We ran B3LYP on SiGe [P-3m1] (under uniaxial strain of -4.5% in the [0001] direction, other dimensions fixed) and found that its computed band gap is 1.2 eV. In the lab, Si0.5Ge0.5 (alloy, amorphous) shows an optical gap of 1.45 eV (film, hydrogenated a-Si,Ge:H, about 50 at.% Ge, glow discharge, Tauc plot).
We ran DFT-PBE on Al3P2As [P3m1] (-0.8% biaxial strain in the (0001) plane) and found that its computed band gap is 1.3 eV.
We ran HSE06@PBE on ZnTe [P6422] and found that its computed band gap is 1.3 eV. In the lab, ZnTe (phase not stated) shows a band gap of 2.26 eV (300 K, direct; zincblende and wurtzite not distinguished).
We ran r²SCAN+rVV10 on AlB2As3 [P3m1] (biaxial ε_∥ = +1.6%, (0001) plane) and found that its computed band gap is 0.0 eV.
When RbPbBr3 (rubidium lead bromide) [Pm-3m] (under 2 GPa pressure) is calculated with HSE06@PBE, the computed band gap is 1.2 eV.
We ran GFN1-xTB (tight binding) on the niobium molybdenum sulfide NbMoS4 [P2/m] and found that its computed band gap is 0.0 eV.
We ran DFT (LDA) on the scandium indium aluminum nitride ScIn3Al2N6 [P3m1] (+3% [0001] uniaxial strain) and found that its computed band gap is 0.6 eV.
When rock-salt lead selenide [Fm-3m] (biaxial ε_∥ = +1.6%, (001) plane) is calculated with GW (G₀W₀@PBE), the computed band gap is 0.8 eV. Experiment gives unstrained PbSe (Fm-3m) a band gap of 0.27 eV (powder, diffuse reflectance).
We ran TPSS on Pd6SiGe2 [P-6] and found that its computed band gap is 0.0 eV.
When InGa2As2Sb [P3m1] is calculated with PBE+D3, the computed band gap is 0.0 eV.
We ran DFT-HSE06 on SiSn [R-3m] and found that its computed band gap is 1.0 eV.
When NiAs-type nickel bismuthide is calculated with DFT (LDA), the computed band gap is 0.0 eV. Experimentally, it has a band gap of 0 eV (B8_1, a metal, no gap).
We ran DFT (LDA) on PbSnOF2 [Pmmn] and found that its computed band gap is 2.0 eV.
When the hafnium tin sulfide HfSn3S8 [P-4m2] (under 6 GPa pressure) is calculated with PBE+D3(BJ), the computed band gap is 0.0 eV.
When the zinc gallium aluminum oxide ZnGaAlO4 [Imma] (biaxial ε_∥ = +4.5%, (100) plane) is calculated with DFT-PBEsol, the computed band gap is 2.4 eV.
When 4H-zinc sulfide (initially P63mc, polymorph 1) is calculated with HSE06@PBE, the computed band gap is 3.2 eV. Experiment gives it a band gap of 3.85 eV (4H).
When LiTaO3 (lithium tantalate) [R-3c] is calculated with HSE06@PBE, the computed band gap is 5.2 eV. Measurements on LiTaO3 (R3c) find a band gap of 4.7 eV.
When the indium gallium yttrium nitride InGaY2N4 [P-42m] (biaxial ε_∥ = -1.5%, (100) plane) is calculated with PBE0@PBE, the computed band gap is 2.2 eV.
We ran DFT-PBE on the tungsten molybdenum telluride WMoTe4 [P-6m2] (biaxial ε_∥ = +0.8%, (0001) plane) and found that its computed band gap is 0.7 eV.
When the strontium molybdenum oxide Sr3Mo2O9 [R-3c] is calculated with DFT (LDA), the computed band gap is 2.7 eV.
When rock-salt germanium selenide is calculated with mBJ, the computed band gap is 0.2 eV. Measurements on GeSe (Pnma) find a band gap of 1.13 eV (single crystal, room-temperature absorption).
When Ni4GeSi3 [Pm] (biaxial ε_∥ = -1.2%, (010) plane) is calculated with DFT-PBE, the computed band gap is 0.0 eV.
We ran DFT-HSE06 on the gold gallium telluride AuGaTe2 [P-3m1] (with the lattice vectors of AuAlTe2) and found that its computed band gap is 0.0 eV.
When copper(I) bromide-IV is calculated with DFT-HSE06, the computed band gap is 2.4 eV. Experiment gives CuBr (γ, F-43m) a band gap of 2.91 eV (298 K, direct).